Computed values

Calculations on rhombohedral potassium niobate with GGA-PBEsol (remark: without LO-TO splitting) yield a highest zone-center phonon frequency of 566 cm⁻¹. Measurements on it find a highest zone-centre phonon of 600 cm⁻¹ (A1(TO) frequency).